C3H12AlN in R3m was studied in HSE06+D3, where its calculated lowest direct bandgap equals 6.821 eV.
Within PET-OMAD-S (machine-learned potential), A15 Mo3Si in Pm-3n (+3% biaxial strain in the (001) plane, other dimensions held) is found to have a strain energy per atom of 45.78 meV atom⁻¹ and a ⟨σ_∥⟩ (tension positive) of 15.95 GPa.
Within rMS-RPBEl, ScLaCd6 in P4/mmm, no. 123 ((001) biaxial strain, ε = +1.6%) is found to have a DOS within ~0.2 eV of E_F of 0.396 states/eV per atom.
HgWO4 in Cmcm was studied in r2SCAN0, where its calculated lowest direct bandgap equals 3.514 eV.
MoBa2O5 in I4mm, no. 107 was studied in PBEsol, where its E_form equals -2.55 eV per atom.
Mn2Ni3Au3 in Pmmm was studied in r2SCAN, where its bulk modulus K equals 165 GPa.
Within r2SCAN, Ta2Pb2BaO8 in R3m, no. 160 is found to have a harmonic average of the effective mass of holes over crystal directions of 1.228 m_0.
Within PBEsol, TaNb2C in Cmmm is found to have an E_form of -0.31 eV per atom.
Within GW (G0W0 from PBE), Ge3Cl8 in F-43c, no. 219 (under an applied pressure of 2 GPa) is found to have a calculated lowest direct bandgap of 5.984 eV.
ordered RuGe0.5Si0.5 in P2_1, no. 4 was studied in HSE06 (remark: doubtful: it includes the strain energy of another functional's geometry), where its E_form equals -0.65 eV per atom.
Sn2In3PtSr3 in P-62m, no. 189 (+1% uniaxial strain parallel to [0001]) was studied in PBEsol, where its DOS within ~0.2 eV of E_F equals 0.378 states/eV per atom, its strain energy per atom equals 0.626 meV atom⁻¹ and its uniaxial stress (tension positive) equals 0.745 GPa.
ZrBaN2 in I-42d, no. 122 was studied in PBEsol, where its c13 equals 72.44 GPa, its c33 equals 74.96 GPa, its c44 equals 37.15 GPa, its VRH Poisson's ratio equals 0.353, its speed of sound (longitudinal, polycrystalline) equals 4.660 km s⁻¹ and its v_t (polycrystal) equals 2.220 km s⁻¹.
AuPd in Fd-3m, no. 227 was studied in vdW-DF-C09 (remark: doubtful: it includes the strain energy of another functional's geometry), where its relative energy vs. R-3m ordering equals -0.305 meV atom⁻¹.
Within r2SCAN, Mg4NiSTe4 in I-4 is found to have a volume of 29.6 Å^3/atom.
CoUP2 in P4/nmm, no. 129 was studied in HSE06, where its DOS within ~0.2 eV of E_F equals 0.431 states/eV per atom, its spin polarization around the Fermi energy equals 30.45 % and its maximum local spin moment equals 1.576 μB.
Within r2SCAN+D3(BJ), W3NbS3Se5 in P3m1, no. 156 is found to have a lattice constant a of 3.292 Å, a c-axis lattice parameter of 25.37 Å, a mass per unit volume of 7.920 g/cm^3 and a mean nearest-neighbour distance of 2.494 Å.
Within evGW@r2SCAN, PbH4 in C2/c, no. 15 is found to have a calculated lowest direct bandgap of 7.704 eV.
Within r2SCAN, CuNi4La2Si3 in P-4m2, no. 115 ((110) biaxial strain, ε = -1.5%) is found to have a DOS within ~0.2 eV of E_F of 0.625 states/eV per atom, a strain energy per atom of 2.102 meV atom⁻¹ and a ⟨σ_∥⟩ (tension positive) of -1.671 GPa.
GeSnC in Ima2, no. 46 was studied in HSE06, where its E_form equals 0.75 eV per atom.
Within PET-OMat-S (machine-learned potential), Al3Ag4La2Si in P-4m2, no. 115 is found to have a volume of 21.3 Å^3/atom.
Within evGW0@PBEsol, PPbF7 in P-1, no. 2 is found to have a calculated band gap of 9.02 eV.
Ba3ZnP2O in P4/mmm (at 4.5 GPa) was studied in HSE06, where its calculated band gap equals 0.98 eV.
Within PBEsol, Ba2RuZnO6 in Fm-3m (remark: not the ground state) is found to have a magnetic moment per atom of 0.20 Bohr magnetons per atom.
Within PET-OMat-S (machine-learned potential), Hg2Cs2Te3 in C2/m, no. 12 is found to have a lowest ω_opt(Γ) (< 0 if imaginary) of -30.38 cm⁻¹.
Within PBEsol, RhBa4P in C2/m, no. 12 ((001) biaxial strain, ε = -1.6%) is found to have a volume of 44.2 Å^3/atom.
Ca2RbCsP2 in P4mm, no. 99 was studied in DD-r2SCANH, where its calculated band gap equals 2.79 eV.
SrCaPBr in R3m, no. 160 was studied in HSE06, where its E_form equals -1.71 eV per atom.
BeCa3N2O in P4/mmm, no. 123 was studied in HISS, where its electron effective mass m* equals 0.41 m_0.
L12 Pt3Ti in Pm-3m, no. 221 was studied in r2SCAN, where its volume equals 15.1 Å^3/atom. Measurements on it find a volume of 14.80 Å³/atom (diffraction).
In2ZnCuY in I4mm, no. 107 was studied in HSE06, where its DOS within ~0.2 eV of E_F equals 0.347 states/eV per atom.
VRb3SeTe3 in R3m, no. 160 was studied in HSE06, where its calculated lowest direct bandgap equals 1.607 eV and its harmonic average of the effective mass of holes over crystal directions equals 0.872 m_0.
Zr2TiSe3Te2S in Cm, no. 8 (in the HfZr2Se3Te2S lattice) was studied in r2SCAN+D3(BJ), where its mean nearest-neighbour distance equals 2.642 Å and its mean distance between the titanium site and the 6 closest atoms equals 2.672 Å.